{"compound": "disilver selenide", "space_group": "I4/mmm, No. 139", "method": "r²SCAN", "remark": "without LO-TO splitting", "highest optical phonon frequency at Γ [cm^-1]": 72}
{"compound": "Zn2PbGeO6", "space_group": "R3", "method": "MACE-MPA-0 (machine-learned potential)", "remark": "without LO-TO splitting", "highest optical phonon frequency at Γ [cm^-1]": 591}
{"compound": "hexagonal trisodium antimonide", "system": "ε_biax = -0.75% in the (0001) plane", "method": "r²SCAN", "remark": "without LO-TO splitting", "highest optical phonon frequency at Γ [cm^-1]": 203}
{"compound": "MgSnZn2O4", "space_group": "P3m1, No. 156", "method": "GGA-PBE", "remark": "without LO-TO splitting", "highest optical phonon frequency at Γ [cm^-1]": 528}
{"compound": "trititanium aluminide", "space_group": "Fm-3m, No. 225", "method": "MACE-MPA-0 (machine-learned potential)", "remark": "without LO-TO splitting", "highest optical phonon frequency at Γ [cm^-1]": 325}
{"compound": "cubic tungstia", "system": "ε_biax = +1.5% in the (001) plane", "method": "BLYP", "remark": "without LO-TO splitting", "highest optical phonon frequency at Γ [cm^-1]": 557}
{"compound": "BNT", "space_group": "R3, No. 146", "method": "r²SCAN", "remark": "without LO-TO splitting", "highest optical phonon frequency at Γ [cm^-1]": 817}
{"compound": "SiGe7", "space_group": "P-43m, No. 215", "method": "GFN1-xTB (tight binding)", "remark": "without LO-TO splitting", "highest optical phonon frequency at Γ [cm^-1]": 305}
{"compound": "Tl2OsBr6", "space_group": "Fm-3m, No. 225", "system": "in the K2OsBr6 lattice", "method": "GGA-PBEsol", "remark": "without LO-TO splitting", "highest optical phonon frequency at Γ [cm^-1]": 226}
{"compound": "zinc-blende InSb", "space_group": "F-43m", "system": "+2% biaxial strain in the (001) plane", "method": "PET-OMat-S (machine-learned potential)", "remark": "without LO-TO splitting", "highest optical phonon frequency at Γ [cm^-1]": 159, "expt.": "unstrained InSb (zincblende, F-43m): highest zone-centre phonon 179.6 cm⁻¹ (300 K, polarized micro-Raman)"}
{"compound": "SnGeSeTe", "space_group": "R3m, No. 160", "method": "optB88-vdW", "remark": "without LO-TO splitting", "highest optical phonon frequency at Γ [cm^-1]": 168}
{"compound": "CdHg2Se3", "space_group": "Cm, No. 8", "method": "PET-OMAD-S (machine-learned potential)", "remark": "without LO-TO splitting", "highest optical phonon frequency at Γ [cm^-1]": 187}